DFT results

CeMgOP [R-3m] | MACE-MPA-0 (machine-learned potential) | enthalpy of formation: -2.02 eV/atom
BrCoTe [P2_1/m] | r²SCAN+rVV10 | enthalpy of formation: -0.43 eV/atom
Be4GeOs [F-43m] | RPA@r²SCAN | enthalpy of formation: -0.17 eV/atom
BaPbCoGe2 [I4mm] | r²SCAN+rVV10 | enthalpy of formation: -0.25 eV/atom
C6H12Se2 [P-1] | PET-MAD-S 1.6 (machine-learned potential) (remark: doubtful: it includes the strain energy of another functional's geometry) | enthalpy of formation: -0.07 eV/atom
MgO16P4ZnZr2 [C2/m] | PBEsol | enthalpy of formation: -2.58 eV/atom
BiCu2F8Sr [P-1] | TM (remark: doubtful: it includes the strain energy of another functional's geometry) | enthalpy of formation: -2.39 eV/atom
S4WZn [C2/c] | LDA (remark: doubtful: it includes the strain energy of another functional's geometry) | enthalpy of formation: -0.53 eV/atom
GeI4Mn [C2/m] | r²SCAN+rVV10 | enthalpy of formation: -0.84 eV/atom
Sr2Mo2CP2 [C2/m] | optB88-vdW (remark: doubtful: it includes the strain energy of another functional's geometry) | enthalpy of formation: -0.71 eV/atom
C15 Co2Zr | PBEsol | enthalpy of formation: -0.37 eV/atom [experiment: formation enthalpy = -107 kJ/mol, or -0.371 eV/atom (298 K, direct synthesis calorimetry)]
Cu2LiSc2 [I4/mmm] | PBEsol | enthalpy of formation: -0.08 eV/atom
Co3HgZn2Zr3 [Amm2], ordering with Amm2 symmetry, 50% of pairs unlike | HSE06 (remark: doubtful: it includes the strain energy of another functional's geometry) | enthalpy of formation: -0.29 eV/atom
Ba5In8La2Sr [I4/mmm] | r²SCAN | enthalpy of formation: -0.56 eV/atom
WTi2S6 [P-6m2] | LDA | enthalpy of formation: -1.39 eV/atom
BaLa2Nb2O9 [I4/mmm] | rev-vdW-DF2 | enthalpy of formation: -3.32 eV/atom